ordered Sr0.5Ca0.5Bi3 (Fm-3m, No. 225), interstitial hydrogen by r2SCAN+rVV10 => binding energy Eb of one inserted H atom -0.88 eV, volume change on inserting one H atom 7.9 Å^3, change in the cell's net magnetic moment due to a single hydrogen interstitial 0.00 Bohr magnetons
Cu4Hf3S8 (P4332, No. 212) by hybrid DFT (HSE06) => computed band gap Eg 0.6 eV
Lu2Sc6N7 (Fm-3m) by DFT (r2SCAN) => ρ 6.22 g cm⁻³, energy relative to competing phases 37 meV/atom, cohesive energy of the solid 6.41 eV per atom, D(EF) 0.20 per eV per atom
Yb6Cu22Zn (Fm-3m) by DFT (r2SCAN) => average volume per atom 15 Å^3/atom
Fe3Ga2 (001) surface (C2/m, No. 12), slab: large by RPBE => Ead of O using RPBE -0.15 eV
Cs2RuIr3SiAs3 (P1) by DFT (r2SCAN) => bulk modulus B0 54 GPa
Zn2Fe3RhO8 (Cm, No. 8) by r2SCAN+U => largest atomic magnetic moment 3.96 Bohr magnetons, spontaneous magnetization 0.39 T, E(lowest non-FM order) − E(FM) -114 meV per magnetic atom
Pt2MoP7F24 (12-32) surface (R3m, No. 160) by r2SCAN+rVV10 => γ_surf 0.1 J/m^2
zirconium pyroarsenate (P21, No. 4) by DD-r2SCANH with spin-orbit coupling => computed band gap Eg 8.2 eV
Cs2Pt(CN)4 (I4/mcm, No. 140) by hybrid DFT (HSE06) => computed band gap Eg 1.5 eV
wurtzite-derived β-copper(I) gallium oxide by hybrid DFT (HSE06) => computed band gap Eg 1.4 eV [experiment: optical gap = 1.47 eV (at an unstated temperature, by diffuse reflectance, on a powder)]
LiRh2Al (331) surface (Fm-3m, No. 225) by DFT (r2SCAN) => γ_surf 2.0 J/m^2
Mg7Pt8Tl (P4/mmm) by DFT (r2SCAN) => ρ 12.70 g cm⁻³, cohesive energy of the solid 4.51 eV per atom, D(EF) 0.201 per eV per atom
ordered Mg1.5Cd0.5VF6 (Cmm2, No. 35) by r2SCAN+U (remark: the magnetic order is undecided) => largest atomic magnetic moment 2.29 Bohr magnetons, spontaneous magnetization 0.32 T, E(lowest non-FM order) − E(FM) 0.0 meV per magnetic atom
MgAlSbTe (Pmn21, No. 31) by HSEsol => computed band gap Eg 2.2 eV
Na2PtAu3 (R-3m, No. 166) by DFT (r2SCAN) => G 40 GPa, Young's modulus (Y) 106 GPa
Hf3Pt3CuInSn2 (112) surface (Imm2, No. 44) by DFT (r2SCAN) => γ_surf 1.8 J/m^2
RhZnSb (110) surface (F-43m, No. 216) by r2SCAN+rVV10 => vacuum work function 4.7 eV
PbHf3N2 (P63/mmc, No. 194) by DFT (r2SCAN) => ρ 13.97 g cm⁻³, cohesive energy of the solid 6.50 eV per atom, D(EF) 0.257 per eV per atom
NiV2O6 (C2/m), element: Li by r2SCAN+U => Li insertion capacity 198 mAh/g
NiTiTeO6 (P-31c, No. 163), neutral oxygen-site vacancy by r2SCAN+U => change in net magnetic moment per vacancy 0.00 Bohr magnetons
Ti7C6 (2-15) surface (P-1, No. 2) by DFT (r2SCAN) => γ_surf 2.0 J/m^2
Si12AsN15 (P3, No. 143) by hybrid DFT (HSE06) => E_form -1.0 eV per atom
Sc3Al5O12 (Ia-3d, No. 230), neutral scandium-site vacancy by DFT (r2SCAN) => change in net magnetic moment per vacancy 3 Bohr magnetons
Ti12(PO4)N12 (I-43m, No. 217) by DFT (r2SCAN) => G 149 GPa, Young's modulus (Y) 365 GPa
LaCu6Ti4Ru4O24 (Pmm2, No. 25) by DFT (r2SCAN) => G 100 GPa, Young's modulus (Y) 262 GPa
CsLi4AlAs2S (Cmce, No. 64) by r2SCAN+rVV10 => E_form -1.0 eV per atom
MgAl6TcSi16O40(O2)4 (P1, No. 1) by r2SCAN+rVV10 => bulk modulus B0 60 GPa
Hf3Al (I4/mmm, No. 139) by DFT (r2SCAN) => bulk modulus B0 109 GPa
Mg6Hf9N16 (311) surface (C2/m, No. 12) by DFT (r2SCAN) => valence band maximum below the vacuum level 4.3 eV
SrV2O5 (Pmmn, No. 59) by hybrid DFT (HSE06) => largest atomic magnetic moment 0.70 Bohr magnetons, spontaneous magnetization 0.00 T, E(lowest non-FM order) − E(FM) -13 meV per magnetic atom
SrGeN2 (Pbca, No. 61), NSP calculation by DFT (r2SCAN) => average volume per atom 15 Å^3/atom